Simulation summary

crystal  space group  case  functional  remark  formation energy [eV per atom]  expt.
Ni3Sn  I4/mmm, #139  -  DFT (PBEsol)  -  -0.2  Ni3Sn (P63/mmc): formation enthalpy -93.8 kJ/mol, or -0.243 eV per atom
C2P2Te3  Pnma  -  DFT-LDA  doubtful: it includes the strain energy of another functional's geometry  1.1  -
Ba2In  P-62m, #189  -  WC  -  -0.3  -
CaYPTe  R3m, #160  -  SevenNet-0 (machine-learned potential)  -  -1.5  -
LiSmAu2P2  P-3m1, #164  -  BEEF-vdW  doubtful: it includes the strain energy of another functional's geometry  -0.6  -
W6PtCu  P4/mmm, #123  -  MACE-MPA-0 (machine-learned potential)  -  0.1  -
TaMoN2  Pmm2  Pmm2 order with 17% unlike pairs  BEEF-vdW  doubtful: it includes the strain energy of another functional's geometry  -0.6  -
NbB4  Immm  -  HSE06 hybrid DFT  -  -0.1  -
TiCo4Pt  F-43m, #216  -  SevenNet-l3i5 (machine-learned potential)  -  -0.3  -
MgTe  P-3m1  -  RPA@r²SCAN  -  -1.0  MgTe (phase not stated): formation enthalpy -1.08 eV/atom (298 K)
AuP3O8  C2/m, #12  -  r2SCAN meta-GGA  -  -1.9  -
tantalum monophosphide  I41md, #109  -  RPA@r²SCAN  -  -1.0  -
Sc3TiN4  P2/c  -  optPBE-vdW  doubtful: it includes the strain energy of another functional's geometry  -2.0  -
Zr2TaC2  C2/c, #15  -  r2SCAN meta-GGA  -  -0.9  -
Zn2OS  I-42d, #122  -  DFT (PBEsol)  -  -1.1  -
NaLiSnF6  P312, #149  -  HSE06 hybrid DFT  doubtful: it includes the strain energy of another functional's geometry  -2.8  -
Pb2BiNbO6  C2/m  -  DFT (PBEsol)  -  -1.8  -
CdSnSeTe  Amm2, #38  -  SOGGA11  doubtful: it includes the strain energy of another functional's geometry  -0.3  -
Mo2CrRuN4  P-3m1  P-3m1 order with 9% unlike pairs  HSE06 hybrid DFT  doubtful: it includes the strain energy of another functional's geometry  0.1  -
Li2HgSiSe3Te  Cc, #9  -  rVV10  doubtful: it includes the strain energy of another functional's geometry  -0.6  -
SrNbNO2  P4/mmm, #123  -  RPA@r²SCAN  -  -2.4  -
Ti3Nb3Pd2  R32, #155  -  DFT (PBEsol)  -  -0.3  -
Fe13CoIr2  P4/mmm, #123  -  HSE06 hybrid DFT  -  -0.2  -
Cu5Al7  Amm2, #38  -  HSE06 hybrid DFT  -  -0.1  -
YSc2In3N6  Cm, #8  -  PET-MAD-S 1.6 (machine-learned potential)  -  -1.0  -
NbRu4Al3  Cmmm, #65  -  DFT (PBEsol)  -  -0.7  -
C3HClS3  P21/c, #14  -  rVV10  -  0.0  -
Cr2Pd3Pt5  Pm, #6  in the ferromagnetic phase  r²SCAN+rVV10  -  -0.2  -
CuScSnSe4  Imma, #74  -  DFT (PBEsol)  -  -0.8  -
Rh4BiP3S4  P1  P1 order with 42% unlike pairs  MS0  doubtful: it includes the strain energy of another functional's geometry  -0.6  -
Mo2WSnS8  Amm2, #38  -  rVV10  -  -0.6  -
Sr2Fe2CP2  C2/m  -  PET-OMat-S (machine-learned potential)  -  -0.7  -